Calculated properties

Calculations on Cd5S2Se3 (I4/mmm) (-2.4% uniaxial strain along [001]) with DFT-r2SCAN yield a volume of 21.8 Å^3/atom.
Calculations on Sn₃PdAu₃ (R3̄) with DFT-PBEsol yield a ΔH_f of -0.16 eV/atom.
Experiment gives unstrained Sb2S3 (Pnma) a volume of 24.37 Å³/atom (diffraction). With r²SCAN+D3(BJ), we obtain for stibnite Sb2S3 (Pnma) (-0.75% biaxial strain in the (100) plane) a volume of 24.3 Å^3/atom.
With LDA+U, we obtain for Ti3SbO2 (P-3m1) an electronic density of states near the Fermi level (within about 0.2 eV) of 0.808 states/eV per atom.
Calculations on SrNa₄As₂ (R3̄m) with DFT-PBEsol yield a m_e* of 0.06 mₑ.
With DFT-r2SCAN, we obtain for PbLa₂ZnO₆ (R3̄) an optical absorption threshold at 10 per micron of 3.123 eV, an optical reflectivity at a wavelength of 589 nm of 17.47 %, a n(589 nm) of 2.436, a 589 nm extinction coefficient of 0.016, a n(193 nm) of 2.201 and a 193 nm extinction coefficient of 1.127.
With HSE06+BSE, we obtain for SnS₂ (P6₃/mmc) a median energy of optical excitations of 4.860 eV.
With DFT (LDA), we obtain for Sn₃S₂SeTe₃ (R3) (remark: doubtful: it includes the strain energy of another functional's geometry) a ΔH_f of -0.20 eV/atom.
As measured, MnPd (P4/mmm) at ambient pressure has a volume of 14.84 Å³/atom (diffraction). Calculations on MnPd (P4/mmm) (at 6 GPa) with DFT-PBEsol (remark: not the ground state) yield a volume of 13.9 Å^3/atom.
Calculations on Zn₇Ta (Fm3̄m) (under uniaxial strain of +3% in the [111] direction) with DFT-PBEsol (remark: doubtful) yield an E_strained − E_unstrained of 5.055 meV atom⁻¹.
Calculations on ZnMg₂Se₂Te (I4̄m2) with DFT-PBEsol yield a lowest optical phonon frequency at Γ (imaginary shown as negative) of 47.35 cm^-1.
When Ir (Fm-3m) is measured, the C44 is 256 GPa (fcc, 298 K), the Poisson's ratio is 0.26 (fcc, 293 K), the longitudinal speed of sound is 5285 m/s (polycrystal, 293 K), the transverse speed of sound is 3050 m/s (fcc) and the Debye temperature is 425 K (A1). Calculations on fcc Ir (Fm3̄m) with DFT-PBEsol yield an elastic constant C44 of 285.6 GPa, a Poisson's ratio ν_H in the Hill approximation of 0.243, a longitudinal wave velocity of the polycrystalline aggregate of 5.619 km s⁻¹, a speed of sound (shear waves, polycrystal) of 3.275 km s⁻¹ and a Debye temperature (elastic) of 447.9 K.